Crystal & Symmetry & Case & Functional & Cell volume per atom [Å^3/atom] & experimental value \\
\hline
Cr$_2$Dy$_3$B$_2$C$_3$ & I4/mmm, no. 139 & - & DFT-PBE & 13.8 & - \\
HgRu$_3$C & Pm$\bar{3}$m, no. 221 & uniaxially strained by -3% along [110] & PET-OMat-S (machine-learned potential) & 13.6 & - \\
Ga$_2$Ag$_3$Co$_3$ & Pmmm, no. 47 & - & DFT-PBE & 14.6 & - \\
SnTiCa$_2$O$_6$ & P4/mmm, no. 123 & - & DFT-PBEsol & 12.2 & - \\
beta-CoSO$_4$ & - & - & PBE+U & 11.8 & volume 11.45 Å³/atom (diffraction) \\
ZrTi3Si3Ge & Pm & - & DFT (r2SCAN) & 15.8 & - \\
Pt$_2$SrPbO$_6$ & P$\bar{6}$m2, no. 187 & - & DFT (r2SCAN) & 14.2 & - \\
rutile GeO$_2$ & - & uniaxially strained by -2% along [100] & DFT-PBEsol & 9.4 & unstrained GeO2 (P42/mnm): volume 9.23 Å³/atom (diffraction) \\
InGaAsSb & R3m & - & PET-OMat-S (machine-learned potential) & 29.8 & - \\
Co$_4$WTa & P$\bar{6}$m2, no. 187 & - & EAM (force field) & 12.9 & - \\
WHfN$_2$ & P$\bar{6}$m2, no. 187 & - & MACE-MPA-0 (machine-learned potential) & 10.8 & - \\
NaCsS & P4/nmm, no. 129 & - & DFT-PBE & 31.1 & volume 30.43 Å³/atom (diffraction) \\
Ge$_2$Sc$_2$S$_2$Te$_3$ & Cm, no. 8 & - & DFT-PBE & 26.5 & - \\
PbSnPBi & R3m, no. 160 & - & MACE-MPA-0 (machine-learned potential) & 34.3 & - \\
Ir$_3$Nb & Pm$\bar{3}$m, no. 221 & - & DFT-PBEsol & 14.6 & volume 14.75 Å³/atom (diffraction) \\
Ti3VO6 & R3 & +0.75% uniaxial strain along [11-20] & DFT-PBEsol & 10.1 & - \\